Simulation summary

Q: What does DD-r²SCANH give for O3Sr2Zn (space group P-3m1)?
A: The calculated min. direct gap is 5.033 eV.

Q: What does HSE06 hybrid DFT give for AgB2CuSe4 (space group I-4)?
A: The calculated min. direct gap is 2.659 eV.

Task: estimate the r2SCAN meta-GGA result for IrN2 (space group P21/c) (+1% uniaxial strain along [010]).
Answer: calculated min. direct gap 1.045 eV

Task: estimate the optPBE-vdW result for Al4AsP2Sb (space group P3m1).
Answer: calculated min. direct gap 0.471 eV

Task: estimate the GW (G0W0 from HSE06) result for ZrAs2O6F2 (space group P-3m1) (-2.4% uniaxial strain along [0001]).
Answer: calculated min. direct gap 7.362 eV

Q: What does GW (G0W0 from PBEsol) give for pyrite-type GeN2 (space group Pa-3) (biaxially strained by -1% in the (001) plane)?
A: The calculated min. direct gap is 4.385 eV.

Task: estimate the r²SCAN+rVV10 result for Sc3GaAl4N8 (space group Cm).
Answer: calculated min. direct gap 3.728 eV

Q: What does GW (G0W0 from PBEsol) give for As4Sn3 (space group P-43m) (external pressure of 3 GPa)?
A: The calculated min. direct gap is 0.976 eV.

Q: What does r²SCAN+D3(BJ) give for C6H6N4O2 (space group P-1) ((001) biaxial strain, ε_∥ = +3%, ε_⊥ = 0)?
A: The calculated min. direct gap is 2.850 eV.

Task: estimate the evGW0@r²SCAN result for K2NbO6Ta (space group Fm-3m).
Answer: calculated min. direct gap 3.176 eV

Task: estimate the HSE06 hybrid DFT result for BiFS (space group P4/nmm) (cell parameters taken from YSF).
Answer: calculated min. direct gap 2.142 eV, modulus of rigidity (Hill average) 57.83 GPa, Hill-averaged Young's modulus 154.4 GPa, stiffness matrix element C11 225.9 GPa, stiffness matrix element C12 122.2 GPa and stiffness matrix element C13 117.3 GPa

Q: What does DD-RSH-CAM give for ScCsSe2O8 (space group P-3m1) (on the lattice of ScTlSe2O8)?
A: The calculated min. direct gap is 8.661 eV and the median photon energy of the optical transitions is 15.39 eV.

Task: estimate the HSE06 hybrid DFT result for CaIrO3-type GeMgO3 (biaxially strained by -1% in the (001) plane).
Answer: calculated min. direct gap 4.934 eV
Experimentally, unstrained GeMgO3 (Pbca) has an optical gap of 5.68 eV (polycrystal, 295 K, diffuse reflectance).

Task: estimate the DFT-LDA result for C6F4I2 (space group P21/c) (biaxially strained by +1% in the (001) plane).
Answer: calculated min. direct gap 3.030 eV

Q: What does rVV10 give for C6H7NO3 (space group P21/m)?
A: The calculated min. direct gap is 3.234 eV.

Task: estimate the r2SCAN meta-GGA result for alpha-P2Zn3 (external pressure of 5 GPa).
Answer: calculated min. direct gap 0.679 eV
In the lab, P2Zn3 (tetragonal, P42/nmc) at ambient pressure shows a band gap of 1.5 eV (direct).